formula & symmetry & system & functional & remark & result & measured \\
\hline
BaZn2O3 & Immm & - & r2SCAN+rVV10 & - & net spin moment 0.0 μB per atom & - \\
wurtzite-stannite Cu2ZnGeS4 & Pmn2_1 & bands: hse06, direction: fastest, kelvin: 300, field: 100, length: 50, height: 0.72 & ensemble Monte Carlo (on r2SCAN's valleys corrected by HSE06, with an input set by hand) & with an input chosen by hand & average electron velocity over the first 50 nm at 100 kV/cm 2.29 10⁷ cm/s; electron mobility parallel to the electric field (Monte Carlo) 720 cm2/V·s & - \\
Bi2Fe4O9 & Pbam & - & DFT (r2SCAN) & - & largest atom-resolved magnetic moment 3.82 μB; μ_0M_s 0.00 T; energy change from FM to the most stable non-FM ordering -284 meV per magnetic atom & ordered moment 3.52 μB (single crystal, for Fe, 15 K, single-crystal neutron diffraction) \\
CaMgZnAs2 & P3m1 & temperature: 300, mass of: Ca, mass: 24.3 & Boltzmann equation in r2SCAN+rVV10, with Ca's mass set to 24.3 & - & share of κ_lat due to interband phonon tunnelling at 300 K (r2SCAN, Boltzmann equation, mass substitution on one element) 2.05 %; four-phonon scattering fraction for heat-carrying modes at 300 K from the Boltzmann transport equation with r2SCAN and an altered atomic mass for one element 7.4 %; phonon mean free path at 50% cumulative lattice thermal conductivity at 300 K (BTE, r2SCAN, one element's mass changed) 34.3 nm; κ_ph,a (300 K, r2SCAN BTE, modified mass for one atomic species) 5.24 W/m-K; b-direction κ_ph at 300 K from the Peierls–Boltzmann equation at the r²SCAN level, with one element assigned a different atomic mass 5.24 W/m-K; κ_L along c at 300 K (r2SCAN BTE, mass of one atomic species changed) 3.74 W/m-K & - \\